Simulation summary

With GFN1-xTB (tight binding), we obtain for 2H-carborundum in P6$_3$mc a mean atomic volume of 11.3 Å3/atom. Experimentally, it has a volume of 10.34 Å³/atom (diffraction).
With MACE-MPA-0 (machine-learned potential), we obtain for ordered YAs$_{0.5}$Sb$_{0.5}$ in P3m1 a mean atomic volume of 27.8 Å3/atom.
With HSE12s, we obtain for Hf4Fe3Pt in P4/mmm a mean atomic volume of 16.2 Å3/atom.
Calculations on ordered ZnSe$_{0.125}$Te$_{0.875}$ in Pmm2 with LDA yield a harmonic mean of the directional hole effective masses of 0.172 m_0 and an optical transition energy (median) of 4.273 eV.
With LAK, we obtain for ZrIr$_2$Au in P4/mmm a heat of formation of -0.56 eV per atom.
With RPA@r²SCAN, we obtain for fcc indium metal an energy relative to the I4/mmm phase of -1.11 meV atom⁻¹.
With HSE06+D3(BJ), we obtain for C$_{14}$H$_4$Cl$_6$N$_4$ in P$\bar{1}$ (remark: doubtful) a harmonic mean of the directional hole effective masses of 3.477 m_0.
Calculations on LaFeO$_3$ (lanthanum iron oxide) in Imma with MACE-MPA-0 (machine-learned potential) yield an energy relative to the P4/mbm phase of -34.16 meV atom⁻¹.
Calculations on Y$_3$Pd$_2$Al$_7$ in R$\bar{3}$m (ε_[0001] = +2%, uniaxial) with PBEsol yield a density of states N(E) averaged over approximately E$_F$ ± 0.4 eV of 0.484 states/eV per atom, an energy relative to the unstrained structure of 3.540 meV atom⁻¹ and a uniaxial tensile stress (negative in compression) of 3.212 GPa.
With SevenNet-l3i5 (machine-learned potential), we obtain for Pt$_3$Ag$_5$ in Cmmm (remark: without LO-TO splitting) an ω$_{max}$(Γ) of 164 cm^-1.
With HSE06, we obtain for Pb$_2$CdSnS$_4$ in R3m (lattice fixed to that of Pb$_2$CdSnSe$_4$) an average nearest-neighbor distance ⟨d$_{NN}$⟩ of 2.793 Å and a mean distance between the sulfur site and the 6 closest atoms of 3.026 Å.
Calculations on V$_5$CoSi$_2$ in P$\bar{4}$m2 (ε_[110] = +3.6%, uniaxial) with r²SCAN yield a mean atomic volume of 12.5 Å3/atom.